| compound | symmetry | case | method | remark | result | expt. |
|---|---|---|---|---|---|---|
| GeNb2Te4 | #2 | - | HSE | - | computed band gap 0.24 eV | - |
| HgMnTeO6 | P312 | (0001) surface, on: cation | r²SCAN | - | adsorption energy of H2O on a metal or metalloid ion -1.11 eV; adsorption energy of NH3 on a metal or metalloid ion -1.63 eV; adsorption energy of H2O on a metal or metalloid ion less that of NH3 0.52 eV | - |
| CoNi2Si6 | #164 | - | r²SCAN | - | density 5.00 g/cm³; energy above competing phases -10 meV/atom; cohesive energy 5.08 eV/atom; states at Fermi level 0.12 per eV per atom | - |
| SrAgCuSiSe4 | #82 | (001) slab | r2SCAN+rVV10 | may be polar | surface energy 0.69 J/m² | - |
| niobium indium carbide | #164 | - | r²SCAN | - | net magnetic moment 0.00 μB per atom | - |
| Na2PdPtIn | P3m1 | (0001) surface | RPBE | relaxed again to a volume 10% larger than its try's | adsorption energy of O by RPBE 0.53 eV; adsorption energy of CO by RPBE -1.11 eV; adsorption energy of O less that of CO by RPBE 1.64 eV | - |
| La2CoHfO6 | #12 | - | r2SCAN+U | - | formation energy -3.34 eV per atom | - |
| titanium(III) oxide | #15 | (10-1) slab, on: cation | r2SCAN+U | - | adsorption energy of H2O on a metal or metalloid ion -1.09 eV; adsorption energy of NH3 on a metal or metalloid ion -1.19 eV; adsorption energy of H2O on a metal or metalloid ion less that of NH3 0.09 eV | - |
| Sc3Zr3In2 | #166 | - | r²SCAN | the magnetic order is undecided | largest atomic moment 0.39 μB; magnetisation 0.00 T; size of the spin polarisation at Fermi level 0.00 %; lead of parallel spins over the best other order -3 meV per magnetic atom | - |
| Sc2ZrN3 | #164 | - | r²SCAN | - | shear modulus 174 GPa; Young's modulus 416 GPa | - |
| SrLaScZrO6 | #7 | - | r²SCAN | - | static dielectric constant 29.6 | - |
| Ni19FeO20 | #15 | gap: HSE06, wavelength: 589, thickness: 500 | r2SCAN+U with independent particles and HSE06's gap, at 589 nm | - | refractive index at 589 nm, if that lies below the direct gap 2.33; birefringence at 589 nm, if that lies below the direct gap 0.003 | - |
| CdBe3Te4 | P-43m | - | r2SCAN+rVV10 | - | bulk modulus 55 GPa | - |
| NbS2Br2 | #12 | - | G₀W₀@r2SCAN (with r2SCAN's spin-orbit coupling added) | - | computed least direct gap by G0W0 with spin-orbit coupling 2.83 eV; computed excess of the least direct gap over the band gap by G0W0 with spin-orbit coupling 0.02 eV | - |
| lanthanum tantalate | #88 | - | HSE | - | computed band gap 6.38 eV | - |
| ordered AlAs0.5P0.5 | #33 | - | r2SCAN+rVV10 | - | shear modulus 46 GPa; Young's modulus 117 GPa | - |
| arsenic triselenide | #14 | - | HSE06+D3 | - | volume 23.7 Å³ per atom | volume = 25.62 Å³/atom (diffraction) |
| ZrGa2Si | Cmcm | - | r²SCAN | - | bulk modulus 106 GPa | - |
| BiAlSn6O16 | #8 | - | r²SCAN | - | computed band gap 0.78 eV | - |
| KBaMgMn2As3 | P4/nmm | - | r2SCAN+rVV10 | - | shear modulus 25 GPa; Young's modulus 62 GPa | - |
| Cu2SiSe3 | #14 | - | r2SCAN+rVV10 | - | bulk modulus 55 GPa | - |
| triclinic copper tungstate | - | - | HSE | - | computed band gap 3.53 eV | band gap = 2.3 eV |
| ordered Ba0.75Sr0.25O2 | #65 | - | r2SCAN+rVV10 | - | shear modulus 43 GPa; Young's modulus 111 GPa | - |
| Ga2Al2C | R-3m | (01-18) surface | r²SCAN | - | surface energy 1.12 J/m² | - |
| HgW2Se2S2 | P63/mmc | - | r²SCAN | - | shear modulus 23 GPa; Young's modulus 57 GPa | - |
| Ag3Au8 | #12 | (010) slab | r²SCAN | - | surface energy 1.05 J/m² | - |
| RhIrB2 | C2/m | (001) surface | r²SCAN | on (001), with the saddle 0.20 eV below the gas | barrier to splitting gaseous H2O in r2SCAN 0.00 eV | - |
| KNa2VO4 | #121 | N atom occupying an O lattice site | the study of a defect (r2SCAN, against HSE06's band edges) | - | peak energy of the acceptor's emission 1.83 eV; defect's formation energy in mid-gap, under the growth that favours it 2.02 eV | - |
| La2Th3Ge5 | #166 | - | r²SCAN | - | density 7.62 g/cm³; energy above competing phases 73 meV/atom; cohesive energy 5.36 eV/atom; states at Fermi level 0.68 per eV per atom | - |
| CsPd3Rh3Te12 | #162 | - | r2SCAN+rVV10 | - | formation energy -0.46 eV per atom | - |
| Ru3Pt | #187 | (0001) slab, slab: large | RPBE | - | adsorption energy of H by RPBE -0.52 eV | - |
| GdBi7MnGe7Te20 | Cm | - | r2SCAN+rVV10 | - | density 7.01 g/cm³; energy above competing phases 37 meV/atom; cohesive energy 3.17 eV/atom | - |